ruthenium monosilicide (space group P6_3/mmc), started as wurtzite
functional: PBEsol
V/N: 16.6 Å³ per atom

HgAs2O6 (space group P-31m), +1.5% biaxial strain in the (0001) plane
functional: PBEsol
V/N: 11.8 Å³ per atom
experiment: unstrained HgAs2O6 (P-31m): volume 11.28 Å³/atom (293 K, diffraction)

SbIn3O6 (space group R3)
functional: SevenNet-0 (machine-learned potential)
V/N: 13.7 Å³ per atom

Zr2TiGeO8 (space group Cm), +3% biaxial strain in the (100) plane
functional: LDA
V/N: 13.2 Å³ per atom

ordered Nb0.8Ta0.2N (space group P-6m2), +2% uniaxial strain along [0001]
functional: PBEsol
V/N: 10.8 Å³ per atom

HfTa2C3 (space group Cmcm)
functional: PBEsol
V/N: 11.3 Å³ per atom

LiMg2 (space group P63/mmc), -2% uniaxial strain along [0001]
functional: PBE
V/N: 21.4 Å³ per atom

cubic perovskite strontium stannate
functional: MACE-MPA-0 (machine-learned potential)
V/N: 13.9 Å³ per atom
experiment: SrSnO3 (Pnma): volume 13.07 Å³/atom (diffraction)

Sr2HfTiO6 (space group Amm2), +2.4% uniaxial strain along [100]
functional: PBEsol
V/N: 13.1 Å³ per atom

AgNa3O2 (space group R-3m)
functional: PBEsol
V/N: 19.6 Å³ per atom
experiment: AgNa3O2 (Ibam): volume 14.74 Å³/atom (diffraction)

B2NSb (space group P-3m1)
functional: rVV10
V/N: 13.3 Å³ per atom

La2TiMoN4 (space group P-6m2)
functional: PET-MAD-S 1.6 (machine-learned potential)
V/N: 12.9 Å³ per atom

GaAl2P3 (space group P3m1)
functional: PBE
V/N: 20.9 Å³ per atom

Mg4SSeTe2 (space group P3m1)
functional: PBE
V/N: 29.4 Å³ per atom

FePdPt2 (space group Pmmm)
functional: EAM (force field)
V/N: 13.9 Å³ per atom

BaEuSi4 (space group P-3m1)
functional: PET-OMat-S (machine-learned potential)
V/N: 23.1 Å³ per atom

BaSrZr2S6 (space group P-6m2), at 4 GPa
functional: PBE
V/N: 23.4 Å³ per atom

InBSb2 (space group R3m)
functional: LDA
V/N: 25.1 Å³ per atom

WMo2 (space group P-3m1), +0.5% biaxial strain in the (0001) plane
functional: PBEsol
V/N: 15.6 Å³ per atom

Ca4FeWO8 (space group Cmmm)
functional: PBE+U
V/N: 13.5 Å³ per atom

Co2PtNiSi4 (space group Pm), -1% biaxial strain in the (010) plane
functional: PBEsol
V/N: 12.3 Å³ per atom

cubic AlBiO3
functional: MACE-MPA-0 (machine-learned potential)
V/N: 11.0 Å³ per atom

ZrNi2 (space group Fd-3m)
functional: PBEsol
V/N: 13.5 Å³ per atom
experiment: volume 13.78 Å³/atom (diffraction)

ordered Ga0.625Al0.375Se (space group P3m1), +2% biaxial strain in the (0001) plane
functional: r²SCAN+D3(BJ)
V/N: 25.3 Å³ per atom